Simulation summary

- CuNiPuO6 (P42nm): DFT-HSE06 theoretical E_gap 0.62 eV
- La2CuSnS5 (Cmc21): DFT-r2SCAN theoretical E_gap 0.00 eV
- RbLiO (Pnma): GW (G0W0 from r²SCAN) theoretical E_gap 4.83 eV
- ordered ScHf₁.₅Zr₀.₅N₃ (C2/m, #12): DFT-r2SCAN theoretical E_gap 0.00 eV
- Na₂GaF₅ (Cmcm, #63): DFT-HSE06 theoretical E_gap 8.08 eV
- Ca₄SnS₅ (I4/mmm, #139): DFT-r2SCAN theoretical E_gap 0.57 eV
- cubic Mg₂Si: DFT-HSE06 theoretical E_gap 0.56 eV [lab value: band gap 0.78 eV (optical indirect gap)]
- CaOsF₆ (R3̄, #148): DFT-HSE06 theoretical E_gap 2.31 eV
- Rb₂Mo₉S₁₁ (R3̄c, #167): DFT-HSE06 theoretical E_gap 0.00 eV
- K₄Pr₃NpS₈ (R3̄m, #166): r²SCAN+rVV10 (remark: 4f levels left out) theoretical E_gap 0.90 eV
- Gd₂HfS₅ (Pnma, #62): DFT-HSE06 theoretical E_gap 1.96 eV
- Ta₄Nb₄Au (I4/mmm, #139): DFT-r2SCAN theoretical E_gap 0.00 eV
- Ni₅Pt (Amm2, #38): DFT-r2SCAN theoretical E_gap 0.00 eV
- Ag₃BrF₅ (C2/m, #12): DFT-HSE06 theoretical E_gap 0.57 eV
- TlCeF₆ (Fm3̄m, #225): DFT-r2SCAN theoretical E_gap 0.22 eV
- RbBaZn₂F₈ (I4̄, #82): DFT-HSE06 theoretical E_gap 0.00 eV
- K2Mn2C12O12·2H2O (P21/c): DFT-HSE06 theoretical E_gap 3.28 eV
- ZnSiAsP (Cc): DFT-HSE06 theoretical E_gap 1.81 eV
- MnPSe₃ (R3̄, #148): DFT-HSE06 theoretical E_gap 2.42 eV [lab value: band gap 2.29 eV (295 K, optical transmission)]
- Ra₂PuN₃ (Cmcm, #63): DFT-r2SCAN theoretical E_gap 0.48 eV
- CaScRh₂ (P4/mmm, #123): DFT-r2SCAN theoretical E_gap 0.00 eV
- Tl₂MnF₆ (Fm3̄m, #225): DFT-HSE06 theoretical E_gap 3.78 eV
- Cu₂ReCl₆ (R3̄, #148): DFT-HSE06 theoretical E_gap 2.14 eV
- CsNaF₃ (C2/m, #12): DFT-HSE06 theoretical E_gap 2.59 eV